{"compound": "rhombohedral Zn₂SSe", "space_group": "R-3m, No. 166", "method": "DFT-PBEsol", "remark": "without LO-TO splitting", "highest Γ-point phonon frequency [cm⁻¹]": 236}
{"compound": "tetragonal barium titanium oxide", "system": "+1.2% strain applied along the [001] axis", "method": "rigid-ion Morse (force field)", "remark": "doubtful", "V/N [Å3/atom]": 12.9, "experiment": "unstrained BaTiO3 (P4mm): volume = 12.81 Å³/atom (298 K, diffraction)"}
{"compound": "hexagonal molybdenum monophosphide", "system": "-1% (0001) biaxial strain", "method": "DFT-PBE", "density of states within about 0.2 eV of the Fermi energy [states/eV per atom]": 0.393, "average v_F [10⁵ m/s]": 6.151, "strain energy per atom [meV atom⁻¹]": 3.566, "mean in-plane normal stress in the tension-positive convention [GPa]": -3.767}
{"compound": "In3Sb", "space_group": "Pm-3m", "method": "DFT (LDA)", "a-axis lattice constant [Å]": 4.651, "density ρ [g/cm3]": 7.697, "average nearest-neighbor distance ⟨d_NN⟩ [Å]": 3.288}
{"compound": "rhombohedral PbMgSeTe", "space_group": "R3m, No. 160", "method": "DFT-HSE06", "calculated VBM–CBM gap [eV]": 0.89}
{"compound": "hexagonal InAlN₂", "space_group": "P-6m2, No. 187", "system": "under an applied pressure of 4 GPa", "method": "PBEsol+D3(BJ)", "calculated direct band gap [eV]": 1.614, "experiment": "Al0.5In0.5N (alloy, wurtzite, P63mc): optical gap = 2.56 eV (film, sputtered on sapphire, degenerate n-type 10^20-10^21 cm-3, Burstein-Moss shifted)"}
{"compound": "monoclinic Pd₈GeSi₇", "space_group": "Pm, No. 6", "method": "PET-OMat-S (machine-learned potential)", "isotropic shear modulus μ (Hill approximation) [GPa]": 50.44, "VRH Young's modulus [GPa]": 135.1}
{"compound": "GaN", "space_group": "P63/mmc", "method": "HSEsol", "calculated direct band gap [eV]": 2.579, "experiment": "GaN (2H, P63mc): band gap = 3.4 eV"}
{"compound": "cubic perovskite caesium cadmium fluoride", "space_group": "Pm-3m, No. 221", "method": "DFT-PBE", "min. optical phonon freq. at Γ (imag. as negative) [cm⁻¹]": 73.44, "average ε_∞": 2.611, "mean long-wavelength refractive index": 1.616, "refractive index difference n_e − n_o": 0.000}
{"compound": "tetragonal Sr₂RuSnO₆", "space_group": "I4/m, No. 87", "method": "optB86b-vdW", "density of states within about 0.2 eV of the Fermi energy [states/eV per atom]": 0.502, "spin polarization around the Fermi energy [%]": -99.55, "maximum spin magnetic moment on a single atom [Bohr magnetons]": 1.386}
{"compound": "VTaO4", "space_group": "Cmc21", "system": "on the lattice of ScTaO4", "method": "DFT-PBEsol", "total magnetic moment per atom [μB/atom]": 0.33}
{"compound": "rhombohedral BiRuO₃", "space_group": "R3c, No. 161", "system": "-1.5% (0001) biaxial strain", "method": "DFT-PBE", "density of states within about 0.2 eV of the Fermi energy [states/eV per atom]": 0.723, "strain energy per atom [meV atom⁻¹]": 5.006, "mean in-plane normal stress in the tension-positive convention [GPa]": -4.097}
{"compound": "SnGe₅S₃Se₃", "system": "freestanding sheet", "method": "DFT-PBEsol", "a-axis lattice constant [Å]": 5.636, "cell length b [Å]": 8.803, "average nearest-neighbor distance ⟨d_NN⟩ [Å]": 2.464, "thickness d from the bottommost to the topmost atom [Å]": 2.745}
{"compound": "orthorhombic Mg₄Zn₃O₇", "space_group": "Imm2, No. 44", "system": "+2% (010) biaxial strain", "method": "DFT-PBE", "strain energy per atom [meV atom⁻¹]": 5.500, "mean in-plane normal stress in the tension-positive convention [GPa]": 4.442}
{"compound": "orthorhombic La₂LuAl₃Se₉", "space_group": "Cmmm, No. 65", "system": "under an applied pressure of 6 GPa", "method": "DFT-r2SCAN", "a-axis lattice constant [Å]": 6.770, "cell length b [Å]": 20.65, "unit-cell edge length c [Å]": 4.743, "density ρ [g/cm3]": 6.233, "average nearest-neighbor distance ⟨d_NN⟩ [Å]": 2.521, "mean Se-site bond distance (CN = 2) [Å]": 2.412}
{"compound": "Pb2Hg2SeTe3", "space_group": "Cm", "system": "+2.4% uniaxial strain along [010]", "method": "HSE06@PBE", "calculated VBM–CBM gap [eV]": 1.07}
{"compound": "tetragonal BaNiS₂", "space_group": "P4/nmm, No. 129", "system": "+2% [001] uniaxial strain, lateral dimensions fixed", "method": "DFT-PBE", "density of states within about 0.2 eV of the Fermi energy [states/eV per atom]": 0.508, "strain energy per atom [meV atom⁻¹]": 2.409, "axial stress under uniaxial loading (tensile positive) [GPa]": 1.809}
{"compound": "tetragonal ScGaAl₂N₄", "space_group": "P4mm, No. 99", "system": "-3% [100] uniaxial strain, lateral dimensions fixed", "method": "DFT-PBE", "strain energy per atom [meV atom⁻¹]": 13.49, "axial stress under uniaxial loading (tensile positive) [GPa]": -15.22}
{"compound": "indium(II) telluride-II", "method": "PBE+D3(BJ)", "bulk modulus B [GPa]": 47, "experiment": "bulk modulus = 69.7 GPa (6-coordinate)"}
{"compound": "monoclinic SnPbSi₂O₈", "space_group": "Pm, No. 6", "method": "HSE06@PBE", "calculated VBM–CBM gap [eV]": 2.37}
{"compound": "trigonal HgMn₂SeTe₂", "space_group": "P3m1, No. 156", "method": "DFT-PBEsol", "remark": "not the ground state", "maximum spin magnetic moment on a single atom [Bohr magnetons]": 4.313}
{"compound": "trigonal Mo₄S₅SeTe₂", "space_group": "P3m1, No. 156", "system": "under an applied pressure of 1 GPa", "method": "PBE+D3(BJ)", "V/N [Å3/atom]": 18.7}
{"compound": "MoSSe", "system": "freestanding sheet", "method": "DFT-HSE06", "remark": "doubtful", "VBM depth below vacuum [eV]": 6.42}
{"compound": "ZrCl3", "space_group": "P63/mcm", "system": "+1.5% uniaxial strain along [1-100]", "method": "PBE+D3(BJ)", "strain energy per atom [meV atom⁻¹]": 0.188, "axial stress under uniaxial loading (tensile positive) [GPa]": 0.278}